First-principles data

formula; space group; theory; remark; calculated band gap Eg [eV]; lab value
monoclinic Y₄Fe₃C₅ (yttrium iron carbide); C2/m, #12; r²SCAN; -; 0.00; -
orthorhombic La-Pd-Ga compound La₂Pd₅Ga₅; Pmmm, #47; r²SCAN; -; 0.00; -
cubic La-Pd-Al compound La₄Pd₁₂Al; Im3̄m, #229; r²SCAN; -; 0.00; -
tetragonal ScAsTe; P4/nmm, #129; HSE; -; 0.00; -
monoclinic RbLiAg₂Te₂ (rubidium lithium silver telluride); C2/m, #12; HSE; -; 1.18; -
cubic Rb₂CdVCl₆ (rubidium cadmium vanadium chloride); Fm3̄m, #225; HSE; -; 2.94; -
tetragonal CaCoRuAs₂ (calcium cobalt ruthenium arsenide); I4̄m2, #119; r²SCAN; -; 0.00; -
Ba4AsPBr2; P2/m; r2SCAN+rVV10; -; 1.33; -
orthorhombic RbMnAuTe₂ (rubidium manganese gold telluride); Cmme, #67; HSE; -; 2.41; -
monoclinic C₄N₅S₃Cl₃; P2₁/m, #11; HSE; -; 2.28; -
perovskite PrMnO₃; -; HSE; 4f levels left out; 1.31; band gap 1.0 eV (perovskite, 30 K, pump-probe reflectance action spectrum)
Hf4SnTe5; C2/m; HSE; -; 0.00; -